First-principles data

## TaNb2Mo (F-43m)
r2SCAN results
interband ε2 (0.5 eV): 40
interband ε2 (0.75 eV): 19
interband ε2 (1 eV): 14
interband ε2 (1.25 eV): 15
interband ε2 (1.5 eV): 21
interband ε2 (2 eV): 18

## monoclinic BrCl4Cu (No. 15)
r²SCAN+rVV10 results
electron mass (at 4° from a): 3.6 m_e
electron mass (at 4° from the normal to the ab plane): 22 m_e

## NaCl-type CdSe
r2SCAN results
mean Bader basin volume (Cd): 17.8 Å³
mean Bader basin volume (Se): 28.2 Å³

## K2Fe(SO4)2·6H2O (P21/c)
r²SCAN+U results
volume: 10.6 Å³ per atom
measured: volume 10.72 Å³/atom (298 K, diffraction)

## Ta3Fe8Pt (R3m)
r²SCAN + spin-orbit coupling results
orbital moments (spins along c, Pt): 0.084 μB
orbital moments (spins along a, Pt): 0.095 μB

## Ir3Ga7 (Im-3m)
r2SCAN results
elastic constant (C11): 208 GPa
elastic constant (C12): 95.3 GPa
elastic constant (C44): 37.7 GPa

## rhombohedral AgBi2O6Ru (No. 146)
r2SCAN results
energy of formation: -1.02 eV per atom

## Ru5ZnSi4 (P4/mmm)
r2SCAN results
plasma frequency: 5.22 eV
rms Fermi velocity: 6.77 ×10⁵ m/s
resistivity times mean free path: 13.9 ×10⁻¹⁶ Ω m²
lowest plasma frequency: 3.05 eV
highest plasma frequency: 6.02 eV
resistivity times mean free path along best axis: 10.6 ×10⁻¹⁶ Ω m²

## L12 Ga3Np
r2SCAN results
reflectance (450 nm): 63 %
reflectance (550 nm): 67 %
reflectance (633 nm): 66 %
reflectance (650 nm): 65 %

## LaCoGa4 (Pmma)
r2SCAN results
unscreened plasma energy of free electrons: 2.23 eV
least unscreened plasma energy over polarisations: 1.85 eV
lowest plasmon: 13.99 eV
sunlight absorbed by an opaque piece: 41 %
daylight through a 10 nm film: 17 %
width of hyperbolic range: 0.00 eV

## rhombohedral Bi2CoO6Zn (No. 146)
r²SCAN+U results
bulk over shear modulus: 2.34
longitudinal sound speed: 4.63 km/s
transverse sound speed: 2.42 km/s
mean sound speed: 2.70 km/s
Debye temperature: 353 K
minimum lattice thermal conductivity: 1.0 W/(m K)

## hexagonal PbTe (No. 194)
r²SCAN+rVV10 results
nearest neighbours (Pb–Te): 3.27 Å

## orthorhombic Cu2O3Sr (No. 65)
r2SCAN results
elastic constant (C11): 292 GPa
elastic constant (C12): 145 GPa
elastic constant (C13): 31.7 GPa
elastic constant (C22): 306 GPa
elastic constant (C23): 42.4 GPa
elastic constant (C33): 111 GPa

## SrPt4Ge12 (Im-3)
r2SCAN results
energy of formation: -0.35 eV per atom

## tetragonal Cl4STl6 (No. 128)
r²SCAN+rVV10 results
band centre from the valence band top (filled shells, Cl 3p): -2.83 eV

## monoclinic CrO6SbSr2 (No. 12)
r²SCAN+U shifted to the HSE06 gap results
onset of direct absorption at 1 per μm: 3.99 eV
calculated onset above band gap: 0.59 eV
onset of direct absorption at 10 per μm: 5.46 eV
direct absorption at 589 nm: 0.00 per μm
efficiency of an ideal solar cell 0.5 μm thick by direct absorption: 0.4 %

## monoclinic Ca2GaO6Ru (No. 14)
r2SCAN results
gap slope with pressure: -3.6 meV/GPa
calculated gap slope with log volume: 0.66 eV
calculated least direct gap slope with log volume: 0.84 eV
log moment slope with log volume: 0.12
hydrostatic bulk modulus: 183 GPa

## rhombohedral Cl6Pb2V (No. 148)
HSE06 results
sizes of the largest moments within atomic spheres (V): 2.46 μB

## tetragonal CaGa2Mg4 (No. 136)
r2SCAN results
volume: 22.5 Å³ per atom

## RbCuFe2Br8 (C2/m)
r²SCAN+U+rVV10 shifted to the HSE06 gap results
calculated onset above band gap: 0.04 eV
onset of direct absorption at 10 per μm: 1.96 eV
efficiency of an ideal solar cell 0.5 μm thick by direct absorption: 25.4 %

## monoclinic Br3ClSc2 (No. 12)
r²SCAN+rVV10 results
mean Bader charge (Sc): 1.54 e
mean Bader charge (Br): -0.77 e
mean Bader charge (Cl): -0.79 e

## orthorhombic Au2CuZr (No. 59)
r2SCAN results
mean Bader basin volume (Zr): 12.9 Å³
mean Bader basin volume (Cu): 13.3 Å³
mean Bader basin volume (Au): 21.1 Å³

## tetragonal Ag4CaY3 (No. 123)
r2SCAN results
electrons per atom (filled shells, Y 4d): 2.2
band centre from the Fermi level (filled shells, Y 4d): -1.78 eV
electrons per atom (filled shells, Ag 4d): 9.8
band centre from the Fermi level (filled shells, Ag 4d): -5.14 eV

## orthorhombic CeMnSi2 (No. 63)
r2SCAN results
elastic constant (C11): 157 GPa
elastic constant (C12): 44.5 GPa
elastic constant (C13): 39.4 GPa
elastic constant (C22): 168 GPa
elastic constant (C23): 55.3 GPa
elastic constant (C33): 161 GPa